How well do first-principles methods describe C8H10Cl3PTi (P-1)?

Volume: calculated: r2SCAN+rVV10 11.66 Å³/atom | lab: 12.17 Å³/atom (218 K, diffraction)